[r2SCAN] manganese mononitride (110) (space group I4/m, #87), 10.5 Å film: γ_surf = 0.97 J/m^2
[HSE12s] CdZn3S3Se (space group Pma2, #28), neutral zinc vacancy (V_Zn) (next to 2 S and 2 Se), 32-atom cell (remark: doubtful): cell spin magnetic moment = 2 Bohr magnetons
[EAM (force field)] CoNiPt2 (space group P-1): compression modulus = 222 GPa
[PET-OMat-S (machine-learned potential)] Sc2HfPd3Ge3 (space group Amm2, #38): polycrystalline shear modulus in the Voigt-Reuss-Hill approximation = 52.13 GPa, VRH-averaged elastic modulus E = 137.5 GPa, Poisson's ratio ν_H in the Hill approximation = 0.319, longitudinal wave velocity of the polycrystalline aggregate = 4.781 km/s, polycrystalline transverse sound velocity = 2.467 km/s, elastic Debye temperature θ_D = 317.6 K
[r2SCAN] TiIr8 (110) (space group I4/mmm, #139), 11.5 Å film: γ_surf = 2.93 J/m^2
[PBEsol] BaPdInSn2 (space group I4mm), (100) surface, 9.7 Å film: DOS within ~0.2 eV of E_F = 0.610 states/eV per atom
[r2SCAN] Sc2Ir5B2Si (space group P4/mbm, #127), neutral boron vacancy (V_B), 40-atom cell: DOS within ~0.4 eV of E_F = 0.241 states/eV per atom
[PBEsol] CuAg2InP2O8 (space group C2/m, #12): E_f = -1.54 eV per atom
[PET-OMAD-S (machine-learned potential)] GaAl4PAs4 (010) (space group Cm, #8), 8.0 Å film: γ_surf = 0.79 J/m^2
[rVV10] ZrTiSe2Te2 (space group Pm, #6): volume = 27.1 Å³/atom
[PBEsol] BaMoF6 (space group R-3, #148): E_f = -2.99 eV per atom
[LDA] CdHg4S5 (010) (space group Cm, #8), 6.2 Å film: theoretical band gap = 0.94 eV
[r2SCAN] IrCoRhAl4 (space group Amm2, #38): compression modulus = 179 GPa
[PBEsol] Ni6BSi2 (space group P31m, #157), neutral boron-on-nickel antisite (B_Ni) (12-fold site), 27-atom cell: DOS within ~0.4 eV of E_F = 0.321 states/eV per atom
[HSE06] HfZr2Ru3 (space group P-3m1, #164): theoretical band gap = 0.00 eV
[MACE-MPA-0 (machine-learned potential)] Mo5WFe2S8 (space group P1): E_f = -0.49 eV per atom
[LDA] Li3NbO4 (space group I-43m) (remark: doubtful: it includes the strain energy of another functional's geometry): E_f = -2.88 eV per atom
[LDA] Fe3Sn (111) (space group Pm-3m, #221), 8.6 Å film (remark: doubtful: it includes the strain energy of another functional's geometry): γ_surf = 1.62 J/m^2
[HSE06+D3] SnGeSSe3 (space group P21/m), sheet, 1 layer: theoretical minimum vertical band gap = 1.136 eV
[r2SCAN+D3(BJ)-ATM+SOC] LuPtSn (space group P31m, #157), neutral platinum-on-tin antisite (Pt_Sn), 27-atom cell: DOS within ~0.4 eV of E_F = 0.434 states/eV per atom
[PBEsol] Al3GaTeSeS2 (space group Pm, #6): m_e* = 0.57 mₑ
[PBEsol] NiFe2Se4 (001) (space group C2/m, #12), 5.2 Å film: DOS within ~0.2 eV of E_F = 0.724 states/eV per atom, spin polarization near the Fermi level = 0.29 %, maximum spin magnetic moment on a single atom = 0.194 Bohr magnetons
[r2SCAN] Sn5GeSe12 (space group C2) (remark: doubtful: it includes the strain energy of another functional's geometry): GeSe2–SnSe2 mixing energy (Fdd2 endmembers as reference) = 2.612 meV/atom
[TM] MnPt3 (space group P6_3/mmc, #194): theoretical band gap = 0.00 eV
[HISS] TaNb6 (space group I4/mmm), neutral Ta-on-Nb antisite (site 2 of 3), 35-atom cell: DOS within ~0.4 eV of E_F = 1.144 states/eV per atom
[PBEsol] MoCo6Al (space group P-6m2, #187), substitutional manganese on the cobalt site (Mn_Co) (site 2 of 2), 1 in 18: substitutional energy = 0.07 eV
[PBEsol] dimanganese boride (space group I4/mcm, #140): volume = 8.6 Å³/atom [expt.: volume 9.29 Å³/atom (diffraction)]
[r2SCAN] NaAlH4 (space group I41/a), (101) surface, 4.5 Å film: VBM depth below vacuum = 6.74 eV
[LDA] KFeAs (space group P4/nmm), (100) surface, 9.6 Å film: DOS within ~0.2 eV of E_F = 0.726 states/eV per atom, spin polarization near the Fermi level = -30.05 %, maximum spin magnetic moment on a single atom = 1.589 Bohr magnetons
[r2SCAN] Fe6CoPt (space group P4/mmm, #123): DOS within ~0.4 eV of E_F = 0.465 states/eV per atom, spin polarization near the Fermi level = -45.89 %, maximum spin magnetic moment on a single atom = 2.985 Bohr magnetons
[r2SCAN] rhombohedral BiAlO3 (space group R3c, #161), substitutional rhodium on the bismuth site (Rh_Bi), 1 in 8: substitutional energy = 2.68 eV
[r2SCAN+D3(BJ)-ATM] triberyllium dinitride (10-10) (space group P6_3/mmc, #194), 7.4 Å film: VBM depth below vacuum = 5.16 eV